Computed values

| Crystal | Symmetry | Case | Theory | Remark | Result | measured |
|---|---|---|---|---|---|---|
| Mn5Fe4Ni | P4/mmm | - | WC | - | D(E) averaged from about 0.2 eV below to about 0.2 eV above E_F 1.108 states/eV per atom; spin polarisation near the Fermi level 49.63 %; maximum site-projected spin moment 2.652 μB | - |
| SnGe3Se3Te | Pm | - | GW (G₀W₀@PBE) | - | theoretical min. direct gap 0.985 eV | - |
| trigonal Nb5Ta4 | No. 164 | - | SG4 | - | volume 17.6 A^3/atom | - |
| rhombohedral In2ZnGeO6 | No. 146 | - | MACE-MPA-0+D3(BJ) (machine-learned potential) | - | elastic modulus C44 50.34 GPa; ν_H 0.314; polycrystalline longitudinal sound velocity 5.735 km/s; shear sound speed (polycrystalline) 2.989 km/s; Debye temperature from elastic wave velocities 442.1 K | - |
| rhombohedral carbonyl sulfide | No. 160 | under 3 GPa pressure | rVV10 | - | lowest zone-center optical phonon frequency (negative if imaginary) 153.7 cm⁻¹ | - |
| orthorhombic Ti3SiB | No. 63 | at the lattice parameters of Ti3SiC | DFT (r2SCAN) | - | Debye temperature from elastic wave velocities 668.7 K | - |
| PaAsTe | P4/nmm | - | r2SCAN-L | - | D(E) averaged from about 0.2 eV below to about 0.2 eV above E_F 1.270 states/eV per atom | - |
| chalcopyrite CuAlSe2 | I-42d | +1% uniaxial strain along [001] | DFT (PBEsol) | - | volume 21.4 A^3/atom | unstrained CuAlSe2 (I-42d): volume = 21.54 Å³/atom (diffraction) |
| trigonal BiMgKCl6 | No. 149 | under 3 GPa pressure | rSCAN | - | m_h* (harmonic average over directions) 2.482 mₑ | - |
| tetragonal TiPb2O4 | No. 139 | at the lattice parameters of Ca2TiO4 | DFT (r2SCAN) | - | m_h* (harmonic average over directions) 0.392 mₑ | - |
| orthorhombic tantalum pentoxide | No. 59 | uniaxial strain ∥ [100]: -1% | DFT (PBEsol) | - | first-shell Ta bond distance (max.) 2.205 Å; ⟨ε_⊥⟩ 0.304 % | - |
| Ti6ZnSn | P4/mmm | +1.5% biaxial strain in the (001) plane | DFT (PBEsol) | - | volume 16.6 A^3/atom | - |
| orthorhombic FeNb2Ta3 | No. 65 | collinear AFM, moments changing sign from one (110) plane to the next | hybrid DFT (HSE06) | - | theoretical energy band gap 0.00 eV | - |
| LuIrAl | P-62m | - | hybrid DFT (HSE06) | doubtful: it includes the strain energy of another functional's geometry | E_f -1.03 eV per atom | - |
| monoclinic CBr3F3Ge | No. 12 | - | HSE06+D3 | - | theoretical min. direct gap 4.911 eV; m_h* (harmonic average over directions) 2.164 mₑ | - |
| triclinic selenium monosulfide | No. 1 | under 1.5 GPa pressure | rev-vdW-DF2 | doubtful: it relaxed to a cell whose proportions differ from the given one's by over 8% | volume 22.5 A^3/atom | - |
| monoclinic C4H12Br4CuN2 | No. 15 | under 6 GPa pressure | HISS | - | theoretical energy band gap 2.44 eV | - |
| tetragonal Cu4Ag3 | No. 139 | - | BLYP | doubtful: it includes the strain energy of another functional's geometry | E_f 0.09 eV per atom | - |
| hexagonal CuCNSe | No. 186 | - | DFT (PBEsol) | without LO-TO splitting | highest Γ-point phonon frequency 2181 cm⁻¹ | - |
| orthorhombic V2ZrN | No. 65 | under 15 GPa pressure | PBEsol+DMFT | - | largest screened d-shell local moment in the paramagnetic phase 0.213 μB; maximum instantaneous local moment of a d shell 1.817 μB; quasi-particle mass in units of the bare band mass 1.231 | - |
| cubic cesium nickel fluoride | No. 221 | - | SevenNet-0 (machine-learned potential) | - | G_Hill 32.54 GPa; polycrystalline Young's modulus (Hill) 85.50 GPa; max. Γ phonon freq. (computed cell) 369.6 cm⁻¹; ν_H 0.314; polycrystalline longitudinal sound velocity 4.708 km/s; shear sound speed (polycrystalline) 2.454 km/s | - |
| monoclinic Zn2MgCl6 | No. 12 | - | hybrid DFT (HSE06) | doubtful | m_h* (harmonic average over directions) 1.414 mₑ | - |
| monoclinic InAuGeSe2S2 | No. 5 | uniaxial strain ∥ [100]: -0.8% | DFT (r2SCAN) | - | theoretical min. direct gap 1.198 eV | - |
| monoclinic Zn4S2SeTe | No. 6 | biaxially strained by -2.4% in the (001) plane, cell otherwise fixed | DFT (LDA) | - | m_h* (harmonic average over directions) 0.285 mₑ | - |
| monoclinic MgCa3C6 | No. 6 | - | DFT (r2SCAN) | - | E_f -0.22 eV per atom | - |
| orthorhombic Ag3SH2 | No. 71 | at the lattice parameters of Ag3SF2 | DFT (PBEsol) | - | D(E) averaged from about 0.2 eV below to about 0.2 eV above E_F 0.289 states/eV per atom | - |
| rhombohedral Sb2Se2Te | No. 160 | - | PBEsol+D3(BJ) | - | volume 27.2 A^3/atom | volume = 28.79 Å³/atom (diffraction) |
| tetragonal Ag2BaGe2 | No. 139 | uniaxial strain ∥ [100]: +2.4% | DFT (PBEsol) | - | volume 22.4 A^3/atom | unstrained Ag2BaGe2 (I4/mmm): volume = 22.42 Å³/atom (diffraction) |
| orthorhombic Cd4SSe3 | No. 25 | - | hybrid DFT (HSE06) | - | shear sound speed (polycrystalline) 1.792 km/s; Debye temperature from elastic wave velocities 197.5 K | - |
| trigonal CuCo | No. 164 | - | DFT (PBEsol) | - | elastic modulus C44 38.66 GPa; maximum site-projected spin moment 1.734 μB | - |
| orthorhombic PdBaSb2 | No. 63 | - | DFT (r2SCAN) | - | lattice parameter a 4.946 Å; b-axis lattice constant 18.64 Å; lattice constant c 4.941 Å; D_calc 7.103 g/cc; avg. NN distance r_NN 2.933 Å | a = 4.877, b = 18.583, c = 4.889 Å (X-ray diffraction, on the paper's own axes) |
| orthorhombic Ru6TiSi5 | No. 65 | - | DFT (r2SCAN) | - | D(E) averaged from about 0.4 eV below to about 0.4 eV above E_F 0.166 states/eV per atom | - |